Q: What does revPBE give for Cs$_2$CdSn$_3$Se$_8$ [P2$_1$2$_1$2$_1$] (remark: it relaxed far from the starting structure)?
A: The average volume per atom is 43.3 A^3/atom.
In experiments on Cs2CdSn3Se8 (P212121), the volume is 33.44 Å³/atom (293 K, diffraction).

Q: What does r2SCAN with independent particles and HSE06's gap, at 589 nm give for Ag2MoO4 [Fd-3m] (on the r2SCAN structure)?
A: The refractive index (RI) is 2.27 and the birefringence Δn is 0.000.

Task: estimate the vdW-DF-cx result for bixbyite Dy$_2$O$_3$.
Answer: average volume per atom 14.8 A^3/atom
When it is measured, the volume is 15.01 Å³/atom (diffraction).

Task: estimate the HSE06 result for half-Heusler MnPtSn.
Answer: magnetic moment per atom 1.47 μ_B/atom
Experiment gives it a saturation moment per atom of 1.17 μB (C1b).

Q: What does r2SCANh give for Bi2Fe4O9 [Pbam]?
A: The heat of formation is -1.64 eV/atom.

Q: What does r2SCANh give for Li2SO4·H2O [P21]?
A: The average volume per atom is 10.2 A^3/atom.
Experimentally, Li2SO4·H2O (P21) has a volume of 10.33 Å³/atom (diffraction).

Q: What does LDA give for rock salt SrO (remark: without LO-TO splitting)?
A: The highest Γ-point phonon frequency is 216 cm^-1.
Experiment gives it a highest zone-centre phonon of 224 cm⁻¹.

Q: What does r2SCAN0 give for chalcopyrite CuAlTe$_2$?
A: The calculated band gap is 3.18 eV.
In experiments on CuAlTe2 (I-42d), the band gap is 2.06 eV.

Q: What does HSE06 give for sperrylite (PtAs$_2$)?
A: The cell parameter a is 5.976 Å.
In experiments on PtAs2 (Pa-3), a = 5.94 Å (sperrylite, pyrite type, X-ray diffraction).

Task: estimate the HSEsol result for rhombohedral BiFeO$_3$ [R3c].
Answer: calculated minimum vertical gap between the valence and conduction bands 3.44 eV

Q: What does BEEF-vdW give for CuSe$_3$Br [Pmna]?
A: The average volume per atom is 28.5 A^3/atom.
As measured, it has a volume of 24.80 Å³/atom (diffraction).

Task: estimate the r²SCAN result for Cs$_3$Bi$_2$I$_6$Cl$_3$ [P$\bar{3}$m1].
Answer: energy required to separate the solid into free neutral atoms 2.60 eV/atom

Task: estimate the vdW-DF3-opt2 result for rock-salt NbC [Fm-3m].
Answer: heat of formation -0.63 eV/atom
Measurements on NbC (Fm-3m) find a formation enthalpy of -138.1 kJ/mol (cubic, 298 K).

Task: estimate the LDA result for β-SiC.
Answer: polycrystalline shear modulus G 193 GPa, aggregate Young's modulus 453 GPa, aggregate Poisson's ratio 0.171, second-order elastic constant C$_{11}$ 403 GPa, second-order elastic constant C$_{12}$ 143 GPa and second-order elastic constant C$_{13}$ 143 GPa
Experiment gives it a shear modulus of 168 GPa (β, single crystal, unrelaxed, resolved on {111}<110> slip system, from measured elastic constants), a Young's modulus of 450 GPa (polycrystal, CVD, average of commercial grades), a Poisson's ratio of 0.14 (3C (β)), a C11 of 395 GPa and a C12 of 136 GPa (3C).

Task: estimate the r2SCAN0 result for Pd$_3$Pb [Pm$\bar{3}$m].
Answer: cell parameter a 4.047 Å
Experiment gives it a = 4.02 Å (synthetic).

Task: estimate the BEEF-vdW result for Th3P4-type La$_3$S$_4$.
Answer: polycrystalline shear modulus G 27.7 GPa, aggregate Young's modulus 73.3 GPa, aggregate Poisson's ratio 0.325, second-order elastic constant C$_{11}$ 108 GPa, second-order elastic constant C$_{12}$ 50.6 GPa and second-order elastic constant C$_{13}$ 50.6 GPa